First-principles data

CrF3 (chromic fluoride) (#167) / BEEF-vdW / computed band gap: 1.93 eV
orthorhombic YFO / r2SCANh / computed band gap: 3.07 eV [lab value: band gap 2.6 eV (n-type electrode)]
spinel iron thiochromite (#227) / r2SCAN0 / computed band gap: 2.77 eV
YbCl2 (Pbca) / r2SCAN0 / computed band gap: 4.42 eV
VCl3 (vanadium trichloride) (#148) / r2SCAN+rVV10 / computed band gap: 0.82 eV [lab value: VCl3 (R-3): band gap 2.08 eV (film, 1 layer, 4.3 K, scanning tunnelling spectroscopy)]
cotunnite (plumbous chloride) (#62) / r2SCANh / computed band gap: 4.91 eV [lab value: band gap 4.88 eV (orthorhombic, 298 K)]
cubic perovskite CsCaCl3 (Pm-3m), on the r2SCAN+rVV10 structure / r2SCAN with spin-orbit coupling / computed band gap: 6.12 eV
CaGa2O4 (monocalcium gallate) (#33) / r2SCAN0 / computed band gap: 6.09 eV
perovskite KCoF3 (Pm-3m) / vdW-DF3-opt2 / computed band gap: 0.48 eV
perovskite rubidium trifluoromanganate (#221) / hybrid DFT (HSE06) / computed band gap: 5.48 eV
BaLa2In2Se7 (Pbam) / HSEsol / computed band gap: 1.46 eV
Cs2HgSn3Se8 (P212121) / r2SCAN, corrected for spin-orbit coupling / computed band gap: 1.50 eV [lab value: band gap 1.96 eV (orthorhombic)]
orthorhombic diantimony triselenide (#62), using the r2SCAN-rVV10 relaxed structure / G0W0@r2SCAN, plus r2SCAN's shift by spin-orbit coupling / computed band gap: 1.37 eV [lab value: band gap 1.15 eV]
Pb5S2I6 (#12) / HSEsol / computed band gap: 2.37 eV [lab value: optical gap 2.0 eV (single crystal, 298 K, approximate value, reflectance)]
Ba3InS4Cl (#140), using the r2SCAN-rVV10 relaxed structure / hybrid DFT (HSE06) / computed band gap: 3.87 eV
vacancy-ordered double perovskite Cs2SnBr6 (Fm-3m), on the r2SCAN+rVV10 structure / an optimally tuned hybrid with spin-orbit coupling / computed band gap: 3.62 eV
CrOCl (Pmmn) / DFT (r2SCAN) / computed band gap: 1.57 eV [lab value: band gap 3.2 eV]
MnPSe3 (manganese selenophosphate) (#148), using the r2SCAN-rVV10 relaxed structure / r2SCAN0 / computed band gap: 3.43 eV [lab value: band gap 2.5 eV]
Tl2Hg3S4 (thallium mercury sulfide) (#15), using the r2SCAN-rVV10 relaxed structure / B3LYP (remark: it relaxed far from the starting structure) / computed band gap: 2.69 eV [lab value: optical gap 2.05 eV (at an unstated temperature)]
rocksalt sodium iodide, using the r2SCAN-rVV10 relaxed structure / HSE06, changed by as much as spin-orbit coupling changes the semilocal one / computed band gap: 4.45 eV [lab value: band gap 5.8 eV]
KGaSnSe4 (potassium gallium tin selenide) (#23) / rev-vdW-DF2 / computed band gap: 1.42 eV [lab value: KGaSnSe4 (β, monoclinic): band gap 1.73 eV (composition K0.996Ga1.038Sn0.963Se4)]
LiBa4Ta3O12 (P63mc) / HSE06+D3 / computed band gap: 4.74 eV
rocksalt lead monotelluride (#225), using the r2SCAN-rVV10 relaxed structure / hybrid DFT (HSE06) / computed band gap: 1.15 eV [lab value: band gap 0.31 eV (direct)]
B1 rubidium iodide / B3LYP / computed band gap: 5.01 eV [lab value: band gap 6.1 eV (rocksalt)]